Simulation summary

At the DFT (r2SCAN) level, rocksalt NbC [Fm-3m] shows a volume per atom of 11.3 Å³/atom. Measurements on it find a volume of 11.16 Å³/atom (diffraction).

At the DFT (r2SCAN) level, rocksalt HfB shows a volume per atom of 14.0 Å³/atom.